{"compound": "cubic TaWMo2", "space_group": "Fm-3m", "method": "DFT-r2SCAN", "formation energy [eV per atom]": -0.14}
{"compound": "rhombohedral Li2SnSe2Cl2", "space_group": "R-3m", "method": "DFT-r2SCAN", "formation energy [eV per atom]": -1.33}
{"compound": "hexagonal YGa2", "space_group": "P6/mmm", "method": "DFT-r2SCAN", "shear modulus [GPa]": 63, "Young's modulus [GPa]": 151}
{"compound": "tetragonal Ag2BeSiSe4", "space_group": "I-42m", "system": "gap: HSE06, wavelength: 248, period: 100, width: 30, height: 150", "method": "Meep, on r²SCAN with the gap of HSE06", "wire-grid extinction ratio at 248 nm [dB]": 32.9, "wire-grid transmittance at 248 nm [%]": 37}
{"compound": "trigonal SnICl", "space_group": "P3m1", "method": "DFT-r2SCAN", "magnetic moment [μB per atom]": 0.00}
{"compound": "hexagonal LiMnRu8", "space_group": "P-6m2", "method": "DFT-r2SCAN", "volume [Å³ per atom]": 13.6}
{"compound": "LiAlSe2", "space_group": "P-4m2", "method": "TASK", "calculated band gap [eV]": 4.14, "measured": "LiAlSe2 (Pna21): band gap = 3.6 eV (powder, optical band gap)"}
{"compound": "rhombohedral Nb2CH", "space_group": "R-3m", "system": "spin-orbit: if heavy", "method": "anisotropic Eliashberg theory in r²SCAN", "superconducting temperature by anisotropic Eliashberg theory in r2SCAN, with any correction for spin-orbit coupling [K]": 2.8}
{"compound": "tetragonal CsCuGeSe3", "space_group": "P4cc", "method": "DFT-HSE06", "calculated band gap [eV]": 2.26}
{"compound": "orthorhombic Ni2PdO4", "space_group": "Cmmm", "method": "r²SCAN+U", "magnetic moment [μB per atom]": 0.00}
{"compound": "rhombohedral TlIO3", "space_group": "R3m", "system": "temperature: 300", "method": "Boltzmann equation in r²SCAN", "mean width of the phonons, as a share of their frequency, at 300 K by the Boltzmann equation in r2SCAN [%]": 33.07}
{"compound": "trigonal AlSiCN", "space_group": "P3m1", "method": "r²SCAN+U", "magnetic moment [μB per atom]": 0.00}